Task: estimate the DFT-PBEsol result for Ruddlesden-Popper Ba2ZrS4 (-1% equibiaxial strain in (001)).
Answer: lattice parameter a 4.885 Å, c 15.74 Å, density ρ 4.369 g cm⁻³, average nearest-neighbor distance ⟨d_NN⟩ 2.657 Å, minimum distance from Zr to its nearest neighbors 2.442 Å and longest center-to-vertex distance in the Zr coordination polyhedron 2.572 Å
Experimentally, unstrained Ba2ZrS4 (I4/mmm) has a = 4.854, c = 15.911 Å (single crystal, 100 K, single-crystal X-ray diffraction).

Q: What does DFT-PBE give for NaCl-type neodymium monosulfide?
A: The lattice parameter a is 5.783 Å, the density ρ is 6.055 g cm⁻³, the average nearest-neighbor distance ⟨d_NN⟩ is 2.892 Å, the minimum distance from Nd to its nearest neighbors is 2.892 Å and the longest center-to-vertex distance in the Nd coordination polyhedron is 2.892 Å.
Experiment gives it a = 5.694 Å (rocksalt, powder XRD) and a density of 6.36 g/cm³ (cubic).

Q: What does DFT-PBE give for TaWCo6 (P4/mmm)?
A: The lattice parameter a is 3.613 Å, the c is 7.227 Å, the density ρ is 12.64 g cm⁻³, the average nearest-neighbor distance ⟨d_NN⟩ is 2.532 Å, the minimum distance from Ta to its nearest neighbors is 2.555 Å and the longest center-to-vertex distance in the Ta coordination polyhedron is 2.586 Å.

Q: What does DFT-PBE give for CuIn (P4/mmm)?
A: The lattice parameter a is 3.122 Å, the c is 3.662 Å, the density ρ is 8.296 g cm⁻³ and the average nearest-neighbor distance ⟨d_NN⟩ is 2.868 Å.

Task: estimate the DFT-PBE result for SnSiO4 (C2).
Answer: lattice parameter a 5.309 Å, b 9.411 Å, c 8.997 Å, density ρ 3.115 g cm⁻³, average nearest-neighbor distance ⟨d_NN⟩ 1.708 Å and β angle of the conventional unit cell 90.85 deg

Q: What does DFT-PBEsol give for Hf3TiN4 (P21/m)?
A: The lattice parameter a is 6.257 Å, the b is 3.139 Å, the c is 8.873 Å, the density ρ is 12.18 g cm⁻³, the average nearest-neighbor distance ⟨d_NN⟩ is 2.179 Å and the β angle of the conventional unit cell is 90.15 deg.

Task: estimate the DFT-PBEsol result for Ga3PAs2 (P3m1).
Answer: lattice parameter a 3.950 Å, c 9.681 Å, density ρ 4.949 g cm⁻³ and average nearest-neighbor distance ⟨d_NN⟩ 2.401 Å

Task: estimate the DFT-PBE result for LaMn6Ge4P2 (Cmcm).
Answer: lattice parameter a 8.218 Å, b 17.88 Å and c 5.161 Å